formula  symmetry  system  experiment  theory  remark  ionization potential (IP) [eV]
SnGeS4  -  freestanding sheet  -  PBEsol  -  6.5
W2SSe3  No. 10  freestanding sheet, 2 ML  -  PBE  -  5.1
SiP  -  freestanding sheet  -  PBE+D4  -  5.8
AlNbN2Br2  Pm  sheet, 2 layers  -  LDA  doubtful  5.8
Ga3AlP3As  No. 8  (010) facet, thickness t = 5.9 Å  -  HSE06@PBE  -  5.8
GaP  -  (110) facet, thickness t = 15.4 Å  ionisation energy = 6.01 eV ((110) face)  PBE  -  5.3
Y2O3  R-3c  (0001) surface, 7.6 Å film  -  PBEsol  -  4.1
SnSiGe2  No. 156  (11-20) facet, 4.1-Å-thick slab passivated with hydrogen  -  WC  -  5.3
HfS2  -  sheet  -  LDA  -  7.1
Al4PAsSb2  No. 160  (11-20) facet, thickness t = 10.5 Å  -  HSE06  -  5.4
tetradymite Bi2Te2S  -  freestanding sheet, 1 layer thick  -  r2SCAN  -  5.7
pyrite-type ZnSe2  -  (110) facet, thickness t = 4.5 Å  -  WC  -  5.2